{"formula": "GeSc₂Te₄", "sg": "No. 119", "xc": "DFT-PBE", "D_calc [g/cm^3]": 5.430, "⟨dNN⟩ [Å]": 2.916, "lattice parameter a [Å]": 5.922, "unit cell dimension c [Å]": 11.74, "⟨dNN⟩ (Sc site, 6-fold coordination) [Å]": 2.944}
{"formula": "Cr2Fe2Ni", "sg": "Fmm2", "xc": "DFT (LDA)", "magnetic moment per atom [μB/atom]": 0.86}
{"formula": "La₂ZnTi₃O₁₀", "sg": "No. 119", "case": "at a pressure of 12 GPa", "xc": "DFT-PBE", "volume change [%]": -7.984}
{"formula": "AlCl₃", "sg": "No. 12", "case": "at a pressure of 1 GPa", "xc": "DFT (r2SCAN)", "hole eff. mass (directional harmonic avg.) [m_e]": 1.438}
{"formula": "Ge₂Sc₂Te₅", "sg": "No. 164", "case": "+1% (0001) biaxial strain", "xc": "hybrid DFT (HSE06)", "calculated lowest direct bandgap [eV]": 1.056}
{"formula": "Dy₂IrNi", "sg": "No. 225", "case": "uniaxial [001] strain of +1.5%, laterally clamped", "xc": "DFT-PBEsol", "remark": "doubtful: the cells may be in different spin or electronic states, so their differences needn't come from the stated change", "DOS within ~0.2 eV of EF [states/eV per atom]": 3.215, "avg. Fermi velocity vF [10⁵ m/s]": 1.056, "spin polarization ratio near the Fermi energy [%]": -85.43, "E(ε) − E(0) [meV/atom]": -28.97, "uniaxial stress σ (positive in tension) [GPa]": 1.484}
{"formula": "CuAu-ordered InGaP2", "sg": "P-4m2", "xc": "GFN1-xTB (tight binding)", "volume [Å^3/atom]": 24.1}
{"formula": "TiWSi₄", "sg": "No. 38", "xc": "PET-MAD-S 1.6 (machine-learned potential)", "volume [Å^3/atom]": 13.8}
{"formula": "TbLaMn₈C₂", "sg": "No. 38", "xc": "DFT-PBE", "volume [Å^3/atom]": 13.6}
{"formula": "SnSi₁₃", "sg": "No. 146", "xc": "SCAN", "hole eff. mass (directional harmonic avg.) [m_e]": 0.229}
{"formula": "HfZrNb₂O₈", "sg": "No. 6", "case": "ε_[001] = +0.75%, uniaxial", "xc": "DFT-PBEsol", "d_max from Nb to its first coordination shell [Å]": 2.185, "mean ε_trans [%]": -0.248}
{"formula": "InBNSb", "sg": "No. 156", "case": "+1.5% (112̄0) biaxial strain", "xc": "DFT (r2SCAN)", "D(EF) [states/eV per atom]": 0.144}
{"formula": "Rb₂GeSe₃", "sg": "No. 12", "case": "under biaxial strain of +3% in the (001) plane, other dimensions fixed", "xc": "DFT-PBEsol", "E(ε) − E(0) [meV/atom]": 5.332, "mean in-plane stress σ∥ (positive = tensile) [GPa]": 0.799}
{"formula": "Ga₅AsSb₄", "sg": "No. 160", "xc": "DFT-PBEsol", "lattice parameter a [Å]": 4.266, "unit cell dimension c [Å]": 52.19, "D_calc [g/cm^3]": 5.516, "⟨dNN⟩ [Å]": 2.586}
{"formula": "Hg₃P₂", "sg": "No. 224", "xc": "DFT (r2SCAN)", "D_calc [g/cm^3]": 8.798, "⟨dNN⟩ [Å]": 2.730, "lattice parameter a [Å]": 6.304, "⟨dNN⟩ (Hg site, 4-fold coordination) [Å]": 2.730}
{"formula": "PtCu₅", "sg": "No. 12", "xc": "SevenNet-0 (machine-learned potential)", "lowest Γ-point phonon frequency excluding acoustic modes (imaginary reported as negative) [1/cm]": 69.56}
{"formula": "wurtzite LiF", "sg": "P63mc", "xc": "DFT-PBE", "heat of formation [eV atom⁻¹]": -2.96, "measured": "LiF (Fm-3m): formation enthalpy -616 kJ/mol, or -3.192 eV/atom (298 K)"}
{"formula": "ZrWS₄", "sg": "No. 187", "xc": "PBE+D3(BJ)", "volume [Å^3/atom]": 19.3}
{"formula": "TiGeSi", "sg": "No. 22", "case": "ε_[001] = +3%, uniaxial", "xc": "DFT-PBE", "lattice parameter a [Å]": 4.897, "cell parameter along the b axis [Å]": 8.457, "unit cell dimension c [Å]": 8.961, "D_calc [g/cm^3]": 5.319, "⟨dNN⟩ [Å]": 2.643, "minimum first-shell distance around Si [Å]": 2.638}
{"formula": "PtCu", "sg": "No. 38", "xc": "DFT (LDA)", "DOS within ~0.2 eV of EF [states/eV per atom]": 0.773, "avg. Fermi velocity vF [10⁵ m/s]": 4.733}
{"formula": "HfSiC₂", "sg": "No. 115", "xc": "DFT-PBE", "volume [Å^3/atom]": 13.2}
{"formula": "WMo", "sg": "No. 40", "xc": "TPSS", "calculated band gap [eV]": 0.00}
{"formula": "InGaSTe", "sg": "Pmn21", "case": "+1.5% uniaxial strain along [100]", "xc": "DFT-PBEsol", "d_max from Te to its first coordination shell [Å]": 2.701, "mean ε_trans [%]": -0.594}
{"formula": "InAlP2", "sg": "P-4m2", "case": "+0.5% uniaxial strain along [110]", "xc": "GFN1-xTB (tight binding)", "remark": "without LO-TO splitting", "highest Γ-point phonon frequency [1/cm]": 367}
{"formula": "Ba₂TiOF₆", "sg": "No. 9", "case": "ε_[010] = +3%, uniaxial", "xc": "DFT-PBEsol", "volume [Å^3/atom]": 15.4, "measured": "unstrained Ba2TiOF6 (Cc): volume 15.49 Å³/atom (diffraction)"}
{"formula": "CdHgSeTe", "sg": "No. 156", "xc": "DFT-PBEsol", "heat of formation [eV atom⁻¹]": -0.30}
{"formula": "BaSrF₄", "sg": "No. 129", "case": "-0.5% (001) biaxial strain", "xc": "HSE06@PBE", "calculated lowest direct bandgap [eV]": 8.992}
{"formula": "W₂CoCu", "sg": "No. 123", "xc": "SevenNet-0 (machine-learned potential)", "remark": "without LO-TO splitting", "highest Γ-point phonon frequency [1/cm]": 219}
{"formula": "InAlPAs", "sg": "Pmm2", "xc": "PET-OMat-S (machine-learned potential)", "lowest Γ-point phonon frequency excluding acoustic modes (imaginary reported as negative) [1/cm]": 79.08}
{"formula": "Ag₃NbSe₄", "sg": "No. 46", "xc": "revPBE", "remark": "doubtful: it includes the strain energy of another functional's geometry", "heat of formation [eV atom⁻¹]": -0.20}
{"formula": "Al₂SbAs", "sg": "No. 115", "xc": "DFT-PBEsol", "volume [Å^3/atom]": 26.7}
{"formula": "Hf₂ZrTiO₈", "sg": "No. 21", "case": "+0.5% (001) biaxial strain", "xc": "hybrid DFT (HSE06)", "calculated band gap [eV]": 4.63}